DFT results

formula; space group; system; theory; remark; result; expt.
AgInS2; Pna21; (100) surface, 3.5 Å film; HSE06; -; calculated energy gap 3.06 eV; bulk AgInS2 (Pna21): band gap = 1.98 eV (300 K, polarized electroreflectance)
Nb2Fe2O7(110) surface; C2/m, no. 12; 10.0 Å thick film; PBEsol+DMFT; -; calculated energy gap 1.90 eV; -
CsNaPtAs2; Cmcm; (100) surface, 6.8 Å film; r2SCAN; -; CBM depth below vacuum 0.73 eV; -
Ga3AgBa(100) surface; I4mm, no. 107; 4.5 Å thick film; PET-OMat-S (machine-learned potential); -; surface energy σ 0.61 J/m2; -
Pt3Hf2(001) surface; I4/mmm, no. 139; 14.6 Å thick film; r2SCAN; doubtful; density of electronic states g(E) within roughly 0.2 eV on either side of the Fermi level 0.772 states/eV per atom; -
L21 AlRu2Nb; -; gallium-for-aluminum substitution, on 1 of 8 sublattice sites; rVV10; -; density of electronic states g(E) within roughly 0.4 eV on either side of the Fermi level 0.113 states/eV per atom; -
BiSc5(100) surface; Cmmm, no. 65; 4.5 Å thick film; PBEsol; -; surface energy σ 1.14 J/m2; -
HgCdTe2; P3m1, no. 156; thallium-for-mercury substitution, on 1 of 9 sublattice sites; LDA; doubtful; substitutional energy 0.46 eV; -